Simulation summary

formula	symmetry	system	functional	remark	theoretical band gap [eV]	measured
Hf5NbC6	C2/m	+1% biaxial strain in the (001) plane	r²SCAN	-	0.00	-
HfZrTiN₃	P3m1	(0001) plane strained biaxially by -1.5%	revPBE	-	0.00	-
CdSe	P3121	-	HSEsol	-	1.02	CdSe (P63mc): band gap 1.74 eV (300 K)
Zr₃Ag₃Hg₂	Pmm2	-	AM05	-	0.00	-
Al₄PAs₂Sb	R3m	uniaxial strain ε = +1% along [0001]	GW (G0W0@PBEsol)	-	1.03	-
cubic strontium hafnate	Pm3̄m	-	GGA-PBEsol	-	3.62	band gap 6.1 eV (cubic perovskite)
antifluorite potassium telluride	-	(110) plane strained biaxially by +1%	PBE0@PBE	-	3.49	-
iron(II) selenide	Cmme	at 2 GPa	DFT-LDA	-	0.00	-
InGa₃Se₄	P3m1	-	PBE+D4	-	0.61	-
WMoS₄	P6̄m2	+4.5% equibiaxial strain in (0001), other strain components zero	PBE+D3(BJ)	-	0.24	unstrained WMoS4 (alloy, P63/mmc): band gap 1.4 eV (photoluminescence at ambient conditions)
In₅GaSb₆	P3m1	-	B3LYP	doubtful: the run may have ended in a false, metastable or unconverged electronic or spin state	0.34	-
potassium tetrachloroferrate(III)	P2₁/c	↑↓↑↓ spin stacking of (010) planes	PBE0	-	4.44	-
AlB₅N₆	Amm2	at 2 GPa	PBE0@PBE	-	5.39	-
KTaO2S	P4/mmm	-	GW (G0W0@PBE)	-	1.57	-
tantalum dioxybromide	P4₂/mmc	at 4.5 GPa	HSE06@PBE	-	1.38	-
BaCaHfZrO₆	I4̄	(100) plane strained biaxially by -0.5%	GGA-PBEsol	-	3.88	-